First-principles data

We ran r2SCAN+U and HSE06 on monoclinic vanadium(IV) carbonate (V(CO3)2) (P21/c) and found that its static dielectric constant is 14.6.
When tetragonal Ca2Sr2As2O (I4/mmm) is calculated with r2SCAN and r2SCAN+rVV10, the static dielectric constant is 17.8.
When hexagonal rubidium manganese tribromide (RbMnBr3) (P63cm) is calculated with r2SCAN+U+rVV10 and HSE06, the static dielectric constant is 8.5.
When Ba5Ga6O14 (Cmc21) is calculated with r2SCAN, the static dielectric constant is 10.2.
We ran r2SCAN on K2YF5 (Pnma) and found that its static dielectric constant is 6.4.
We ran r2SCAN on monoclinic ScCuAs2O7 (C2) and found that its static dielectric constant is 13.0.
We ran r2SCAN on monoclinic ordered AgTe0.5S1.5 (Cc) and found that its static dielectric constant is 12.4.
We ran r2SCAN and r2SCAN+rVV10 on Ba2AuP (R3m) and found that its static dielectric constant is 15.0.
We ran r2SCAN on Al3O3N (Pnma) and found that its static dielectric constant is 9.8.
We ran r2SCAN and r2SCAN+rVV10 on HgCd2Se3 (Cc) and found that its static dielectric constant is 13.9.
When triclinic C18H32MnN2O8P2 (P-1) is calculated with r2SCAN+rVV10 and HSE06, the static dielectric constant is 3.7.
Experiment gives La2ZnTiO6 (P21/c) a static permittivity of 34 (polycrystal, 96% dense, microwave resonance at 4.25 GHz). We ran r2SCAN on La2ZnTiO6 (P21/c) and found that its static dielectric constant is 38.7.
When monoclinic sodium hexathiohypodiphosphate (Na4P2S6) (C2/m) is calculated with r2SCAN, the static dielectric constant is 6.6.
When pyrochlore terbium tin oxide is calculated with r2SCAN, the static dielectric constant is 18.2.
We ran r2SCAN on CaTi4O9 (P4/n) and found that its static dielectric constant is 11.1.
When cubic ordered Mg0.75Cd0.25S (P-43m) is calculated with r2SCAN, the static dielectric constant is 6.8.
We ran r2SCAN on hexagonal Zn2CuCa2P3 (P63/mmc) and found that its static dielectric constant is 17.7.
When trigonal Ca2BaSb2 (P-3m1) is calculated with r2SCAN and r2SCAN+rVV10, the static dielectric constant is 12.5.
We ran r2SCAN on orthorhombic Ca5Te3O14 (Cmce) and found that its static dielectric constant is 19.4.
When BaV2O2F8 (P-1) is calculated with r2SCAN and r2SCAN+rVV10, the static dielectric constant is 7.6.
We ran r2SCAN+U and HSE06 on monoclinic VBaF5 (C2/c) and found that its static dielectric constant is 6.5.
We ran r2SCAN+U and HSE06 on monoclinic NiMg2O3 (C2/m) and found that its static dielectric constant is 10.0.
We ran r2SCAN on orthorhombic ZnHo2S4 (Pnma) and found that its static dielectric constant is 13.4.
When Cs2FeO4 (Pnma) is calculated with r2SCAN+U and HSE06, the static dielectric constant is 7.3.
When trigonal zirconium(IV) molybdate (ZrMo2O8) (P-3m1) is calculated with r2SCAN and r2SCAN+rVV10, the static dielectric constant is 12.2.
When tetragonal Ga2BiS4 (P4/nnc) is calculated with r2SCAN, the static dielectric constant is 14.6.
We ran r2SCAN on rhombohedral ZrLa2CaO6 (R-3) and found that its static dielectric constant is 56.1.
When Ba3Ag2Te4 (C2/m) is calculated with r2SCAN and r2SCAN+rVV10, the static dielectric constant is 14.2.
When tetragonal Cr2CaSrO8 (I-4m2) is calculated with r2SCAN, the static dielectric constant is 8.1.
When tetragonal ZnCdHg2S4 (I-42m) is calculated with r2SCAN, the static dielectric constant is 15.3.
We ran r2SCAN on beta-lanthanum disulphide and found that its static dielectric constant is 18.3.
When scheelite scandium orthovanadate is calculated with r2SCAN, the static dielectric constant is 21.8.